Calculated properties

Within r2SCAN meta-GGA, AlOsO4 [C2/m] is found to have an atomic volume of 9.8 A^3/atom.
Li5MgSbTe2 [P3m1] was studied in the RPA on the volume (on r2SCAN's orbitals), where its RPA equilibrium volume equals 23.11 A^3/atom.
Within HSE06 hybrid DFT, Mn₂Li₆O₅F₃ [Cc] is found to have a magnetization M of 0.00 μB per atom.
Fe₅Cu₂Ag₂NaSe₁₀ [P2] was studied in HSE06 hybrid DFT, where its calculated smallest valence-to-conduction band separation at the same k-point equals 1.72 eV and its calculated band gap with SOC equals 1.63 eV.
The (11-20) surface of Hg3Cd4Te6I2 [P3m1] was studied in r2SCAN meta-GGA, where its ionization potential (IP) equals 5.50 eV.
Within r2SCAN meta-GGA, Fe₈Si (10-11) [R-3] is found to have a work function of 4.34 eV.
Within r2SCAN+rVV10, WMg₂Se₄ [P2₁/c] is found to have a magnetization M of 0.00 μB per atom.
MgCuO₂ [C2/m] was studied in r2SCAN meta-GGA, where its calculated smallest valence-to-conduction band separation at the same k-point equals 1.75 eV.
Within r2SCAN meta-GGA, In₅Rh₂Co₈Ti₅ [I4/m] is found to have a crystallographic density D_x of 8.60 g cm⁻³, a ΔE vs. competing phases of 5 meV atom⁻¹, an E_coh per atom of 4.57 eV/atom and a density of states at the Fermi level of 0.32 per eV per atom.
MgSiO₃ [R32] was studied in r2SCAN meta-GGA, where its high-frequency dielectric constant ε_∞ (r2SCAN) equals 3.08. Experimentally, MgSiO3 (Pbca) has an electronic permittivity of 2.66 (along c, 60 K, polarised infrared reflectance).
Pb₂HgLi [P-3m1] was studied in r2SCAN meta-GGA, where its crystallographic density D_x equals 9.92 g cm⁻³, its ΔE vs. competing phases equals 122 meV atom⁻¹, its E_coh per atom equals 1.99 eV/atom and its density of states at the Fermi level equals 0.40 per eV per atom.
Sc₂FeYO₆ [Pc] was studied in r2SCAN+U, where its formation energy equals -3.37 eV/atom.
Within r2SCAN meta-GGA, PtMnLi [P4/mmm] is found to have a crystallographic density D_x of 9.87 g cm⁻³, a ΔE vs. competing phases of 96 meV atom⁻¹, an E_coh per atom of 3.96 eV/atom and a density of states at the Fermi level of 0.36 per eV per atom.
Ba3Sr5Si16 [Pm] was studied in TASK, where its calculated band gap E_g equals 1.32 eV.
ZnCuMnP₂ [Immm] was studied in r2SCAN+rVV10, where its largest local moment equals 1.64 Bohr magnetons, its magnetisation μ_0M equals 0.00 T, its magnitude of the spin polarisation of the Fermi-level density of states equals 0.00 % and its energy gain of the FM state over the most stable alternative spin configuration equals -74 meV per magnetic atom.
Cr₃Zr₂Si₅ [P4/mnc] was studied in r2SCAN meta-GGA, where its magnetization M equals 0.00 μB per atom.
AgAcPo₂ [R-3m] was studied in r2SCAN+rVV10, where its magnetization M equals 0.00 μB per atom.
Within r2SCAN meta-GGA, WAl₂O₆ [P321] is found to have a formation energy of -2.81 eV/atom.
Within r2SCAN meta-GGA, PrCs₃N₂ [P-42₁m] is found to have an atomic volume of 60.8 A^3/atom.
FeLuSi [Pnma] was studied in r2SCAN meta-GGA, where its magnetization M equals 0.00 μB per atom.
Within r2SCAN meta-GGA, AgZn5C3 [P3m1] is found to have an atomic volume of 12.6 A^3/atom.
BaYAuTeSe2 [C2/m] was studied in r2SCAN+rVV10, where its atomic volume equals 28.9 A^3/atom.
Within r2SCAN+rVV10, GaZn₂LiSe₄ [I-42m] is found to have a formation energy of -0.93 eV/atom.
Within r2SCAN+U, double perovskite Ti₂MnCaO₆ [P4₂mc] is found to have a rigidity modulus of 104 GPa and an E-modulus of 262 GPa.
ZrMgLu₃N₅ [P3m1] was studied in r2SCAN meta-GGA, where its atomic volume equals 13.1 A^3/atom.
Mn4Si [Pm-3m] was studied in r2SCAN meta-GGA, where its magnetization M equals 1.18 μB per atom.
Within r2SCAN+U, Ba6Ni3ScHfRuO18 [R3m] is found to have a magnetization M of 0.00 μB per atom.
Within r2SCAN meta-GGA, OsLiO₄ [I-4m2] is found to have a formation energy of -1.30 eV/atom.
MgB2O4 [I-4] was studied in HSE06 hybrid DFT, where its calculated band gap E_g equals 8.59 eV.
Within r2SCAN meta-GGA, ScMnO₃ [Cc] (remark: not an altermagnet) is found to have a spin polarisation of the current along its most favourable direction of 0.00 %, a max. AM spin splitting of 0.00 eV and a mean altermagnetic band splitting of 0.000 eV.
Mg10Si3O14F4 [Pnnm] was studied in r2SCAN meta-GGA, where its crystallographic density D_x equals 3.44 g cm⁻³, its ΔE vs. competing phases equals 36 meV atom⁻¹ and its E_coh per atom equals 5.59 eV/atom.
Within r2SCAN meta-GGA, In₂ScN₃ [Cmc2₁] is found to have a formation energy of -0.69 eV/atom.